First-principles data

HSE06 predicts that Se on the O site (next to 2 Sb and 1 Sc) in monoclinic ScSbO₄ [C2/c] (1/16 substitution) has a calculated max. energy gap near EF of 3.488 eV and a calculated HOMO-LUMO gap of 3.488 eV.

LDA gives a neutral O interstitial in ScSi2TaO8 [I-4] (24-atom cell) a calculated max. energy gap near EF of 3.300 eV and a calculated HOMO-LUMO gap of 3.300 eV.

HSE06 gives S substituting for Se in SrFe2OSe2 [Pmmn] (1 in 8) (remark: not the ground state; doubtful: the result may owe much to the strain of another method's geometry) a calculated max. energy gap near EF of 0.775 eV and a calculated HOMO-LUMO gap of 0.775 eV.

Experimentally, Ge0.8Si0.2 (diamond, random alloy, Fd-3m) has a band gap of 0.85 eV (300 K). LDA predicts that monoclinic Ge₄Si [C2/m] has a calculated max. energy gap near EF of 0.424 eV and a calculated HOMO-LUMO gap of 0.424 eV.

HSE06 gives a neutral Cd vacancy (site 2 of 5) in MgCd5SeTe5 [Pm] (24-atom cell) (remark: doubtful: a missing or small moment may come from starting with too little spin, or none) a calculated max. energy gap near EF of 1.640 eV and a calculated HOMO-LUMO gap of 0.000 eV.

HSE06 predicts that B on the Ge site in orthorhombic SrCu₂GeSe₄ [Ama2] (1/4 substitution) has a calculated max. energy gap near EF of 1.681 eV and a calculated HOMO-LUMO gap of 0.000 eV.

In the lab, undoped CuInTe2 (I-42d) shows a band gap of 0.97 eV (single crystal, 293 K, absorption edge from transmission and reflection). DD-r2SCANH gives W on the In site in chalcopyrite copper indium telluride (1/8 substitution) a calculated max. energy gap near EF of 0.475 eV, a calculated HOMO-LUMO gap of 0.475 eV, a net magnetic moment of the simulation cell (spin only) of 1 μB and a highest spin magnetic moment among all atomic sites of 0.752 μB.

DD-RSH-CAM predicts that N on the P site in tetragonal BeSiP₂ [I4̄2d] (1/32 substitution) has a calculated max. energy gap near EF of 1.902 eV and a calculated HOMO-LUMO gap of 1.902 eV.

As measured, undoped HgO (Pnma) has a band gap of 2.2 eV. HSE06+D3 predicts that Ge on the O site in cinnabar-type mercury(II) oxide (1/12 substitution) has a calculated max. energy gap near EF of 1.210 eV and a calculated HOMO-LUMO gap of 1.210 eV.

HSE06 gives Na on the Mg site (site 3 of 3) in monoclinic Mg₅P₈ [C2/m] (1/20 substitution) a calculated max. energy gap near EF of 1.146 eV and a calculated HOMO-LUMO gap of 0.000 eV.

HSE06 gives tetragonal FrLiPo [P4/nmm] a calculated max. energy gap near EF of 1.836 eV and a calculated HOMO-LUMO gap of 1.836 eV.

HSE06+D3(BJ) gives Sr on the In site in trigonal InSiTe₃ [P3̄1m] (1/6 substitution) a calculated max. energy gap near EF of 0.823 eV and a calculated HOMO-LUMO gap of 0.000 eV.

SCAN0 predicts that Ga substituting for B (next to 1 As and 3 P) in Al3B3P4As2 [Cm] (1 in 6) has a calculated max. energy gap near EF of 2.081 eV and a calculated HOMO-LUMO gap of 2.081 eV.

Measurements on undoped MgMoO4 (C2/m) find a band gap of 4.97 eV (single crystal, optical absorption edge). LDA+U gives Sb substituting for Mo (site 2 of 2) in beta-MgMoO4 [C2/m] (1 in 4) a calculated max. energy gap near EF of 3.097 eV and a calculated HOMO-LUMO gap of 0.000 eV.

HSE06 gives a neutral Ar interstitial in Ag3TiF7 [R3m] (33-atom cell) a calculated max. energy gap near EF of 3.223 eV and a calculated HOMO-LUMO gap of 3.223 eV.

HSE06 gives a neutral Mo interstitial in MoPO4 [Cmcm] (48-atom cell) (remark: not the ground state; doubtful) a calculated max. energy gap near EF of 0.709 eV, a calculated HOMO-LUMO gap of 0.553 eV, a net magnetic moment of the simulation cell (spin only) of 18 μB and a highest spin magnetic moment among all atomic sites of 2.601 μB.